LDA+SOC predicts that α-ThSi2-type LaGe2 has a calculated band gap of 0.00 eV. In experiments on LaGe2 (I41/amd), the band gap is 0 eV (ThSi2 type (tI12), a metal, no gap).
r2SCAN+rVV10 predicts that Be2Zn3SSe4 [R3m, No. 160] (under 6 GPa pressure) has a calculated band gap of 2.54 eV.
PBEsol gives In2BSb3 [I-4m2, No. 119] a calculated band gap of 0.00 eV.
HSE06 predicts that CsRbCd2Bi2 [P4mm, No. 99] (lattice parameters set to CsRbMg2Bi2 values) has a calculated band gap of 0.00 eV.
rev-vdW-DF2 gives MgLu3O [Pm-3m, No. 221] a calculated band gap of 0.00 eV.
HISS predicts that ordered Mo0.75W0.25O3 [Cm, No. 8] (+1.2% equibiaxial strain in (001)) has a calculated band gap of 3.27 eV.
LDA predicts that Ba3La [P-6m2, No. 187] has a calculated band gap of 0.00 eV.
HSE06 predicts that NaBeAs [P63/mmc] (on the lattice of NaBeSb) has a calculated band gap of 1.80 eV.
vdW-DF-cx gives HfTi2Fe3Al6 [Imm2, No. 44] a calculated band gap of 0.47 eV.
r2SCAN predicts that Ba2PtSe [R-3m, No. 166] has a calculated band gap of 1.83 eV.
r2SCAN gives Sn4PbGeSi2 [Cm, No. 8] (+3% equibiaxial strain in (001)) a calculated band gap of 0.00 eV.
HSE06 predicts that Pt2P3N [P21, No. 4] (ε = -4.5% along [010], all other strain components zero) has a calculated band gap of 0.79 eV.
B1WC predicts that Ba2CN2F2 [P-3m1, No. 164] has a calculated band gap of 4.92 eV.
OFR2 gives HfNi2B2 [Fmmm, No. 69] a calculated band gap of 0.00 eV.
HSE06 gives CdZn2S3 [Cmc21, No. 36] a calculated band gap of 2.83 eV.
HSE06@PBE predicts that vacancy-ordered double perovskite Cs2PtCl6 (under 2 GPa pressure) has a calculated band gap of 3.14 eV. Measurements on Cs2PtCl6 (Fm-3m) at ambient pressure find an optical gap of 2.16 eV (powder).
HSE06 predicts that Sn2SiGe5 [Cm] has a calculated band gap of 0.41 eV.
PBEsol gives LaYPt2B2N2 [P4mm] a calculated band gap of 0.00 eV.
B3PW91 gives LiSr2CuO4 [P4/mmm, No. 123] a calculated band gap of 2.02 eV.
HSE06 predicts that Mg2Ag6B [Fm-3m, No. 225] (lattice parameters set to Mg2Pt6B values) has a calculated band gap of 0.00 eV.
PBEsol gives K2S [Fm-3m] a calculated band gap of 2.37 eV.
PBEsol+D3(BJ)+SOC gives InSb a calculated band gap of 0.00 eV. In the lab, it shows a band gap of 0.17 eV (ZnS type, 298 K).
HSE06 predicts that Nb2RuZn [P4/mmm, No. 123] has a calculated band gap of 0.00 eV.
HSE06 predicts that SrMoF6 [P312, No. 149] (+0.8% equibiaxial strain in (11-20)) has a calculated band gap of 2.28 eV.